DFT results

the rubidium mercury chloride Rb3HgCl5 in Fm-3m was studied in HSE, where its calculated min. direct gap equals 4.17 eV.
Within r2SCAN0, LiPF6 in Fm-3m is found to have a calculated min. direct gap of 12.00 eV, a volumetric mass density of 2.70 g/cm3 and a formation energy ΔE_cp relative to the most competing phases of 9 meV/atom. In the lab, LiPF6 (R-3) shows a density of 2.84 g/cm³.
the potassium osmium oxide K2OsO4 in P-62m was studied in HSE, where its calculated min. direct gap equals 2.54 eV.
the scandium tungsten fluoride ScWF6 in Fm-3m was studied in HSE, where its calculated min. direct gap equals 3.27 eV.
LiLaSiS4 in I-4 was studied in HSE, where its calculated min. direct gap equals 2.54 eV. Measurements on LiLaSiS4 (Ama2) find a band gap of 3.71 eV.
Within HSE, IO2 in C2 is found to have a calculated min. direct gap of 3.70 eV.
Within HSE, the magnesium gold oxide MgAu2O6 in P-31m is found to have a calculated min. direct gap of 2.65 eV.
K2TiF6 in P63mc was studied in HSE, where its calculated min. direct gap equals 7.33 eV, its volumetric mass density equals 2.80 g/cm3 and its formation energy ΔE_cp relative to the most competing phases equals 16 meV/atom. Measurements on K2TiF6 (P-3m1) find a density of 3.012 g/cm³ (relative density).
Within HSEsol, the calcium aluminum selenide CaAl2Se4 in Cccm is found to have a calculated min. direct gap of 4.03 eV, a volumetric mass density of 3.98 g/cm3 and a formation energy ΔE_cp relative to the most competing phases of -12 meV/atom.
Sr2CaMoO6 in Pmmn was studied in HSE, where its calculated min. direct gap equals 3.51 eV. Measurements on Sr2CaMoO6 (P21/c) find an optical gap of 2.7 eV (at room temperature, from the onset of optical absorption).
Within HSEsol, the cadmium aluminum selenide CdAl2Se4 in R-3m is found to have a calculated min. direct gap of 1.49 eV, a volumetric mass density of 4.62 g/cm3 and a formation energy ΔE_cp relative to the most competing phases of 97 meV/atom. As measured, CdAl2Se4 (I-4) has a band gap of 3.07 eV (single crystal, 85 K, transmittance and reflectance). As measured, CdAl2Se4 (defect chalcopyrite, I-4) has a density of 4.54 g/cm³.
the zinc hafnium tantalum nitride Zn3HfTaN5 in P21 was studied in HSE, where its calculated min. direct gap equals 4.14 eV.
Within HSE, AlICl6 in C2/m is found to have a calculated min. direct gap of 3.38 eV.
Cs2GaH4I in P21/m was studied in HSE, where its calculated min. direct gap equals 5.21 eV.
Within HSE, CsCaI2Cl in P4/mmm is found to have a calculated min. direct gap of 5.28 eV.
Within r2SCAN+D4, YNbN2I2 in C2/m is found to have a calculated min. direct gap of 2.16 eV.
Within r2SCAN+rVV10, the lanthanum zirconium fluoride LaZrF7 in Pmmn is found to have a calculated min. direct gap of 6.45 eV.
Within HSE, PbSCl in C2/m is found to have a calculated min. direct gap of 2.20 eV.
Tl2AgBSe4 in Cm was studied in HSE, where its calculated min. direct gap equals 1.75 eV.
the lithium zirconium titanium nitride Li4ZrTiN4 in P2 was studied in HSE, where its calculated min. direct gap equals 2.94 eV, its volumetric mass density equals 3.94 g/cm3 and its formation energy ΔE_cp relative to the most competing phases equals 32 meV/atom.
the cobalt fluoride CoF3 in C2/c was studied in r2SCAN+U, where its calculated min. direct gap equals 2.52 eV.
PI4Br in P-43m was studied in HSE, where its calculated min. direct gap equals 2.50 eV.
LiThIrSn intermetallic in F-43m was studied in HSE, where its calculated min. direct gap equals 1.85 eV.
Li2SnSe3 in Imm2 was studied in HSE, where its calculated min. direct gap equals 1.98 eV.
Within r²SCAN, the barium chromium ruthenium oxide Ba2CrRuO6 in Fm-3m is found to have a calculated min. direct gap of 1.01 eV.
Within HSE, LiTl2Br6 in P-1 is found to have a calculated min. direct gap of 1.82 eV.
IrSbTe in Pca21 was studied in HSE, where its calculated min. direct gap equals 1.37 eV.
Within r²SCAN, the manganese iron gallium selenide Mn3FeGaSe6 in P63 is found to have a calculated min. direct gap of 0.85 eV.
BaGeWN4 in I-4 was studied in HSE, where its calculated min. direct gap equals 3.80 eV, its volumetric mass density equals 5.70 g/cm3 and its formation energy ΔE_cp relative to the most competing phases equals 43 meV/atom.
Within HSE, LiAuCl2 in R-3m is found to have a calculated min. direct gap of 4.54 eV.
Within HSE, SbAsF8 in P21/m is found to have a calculated min. direct gap of 5.65 eV.
CsCo2O(BO3) in P-62c was studied in r²SCAN, where its calculated min. direct gap equals 1.62 eV.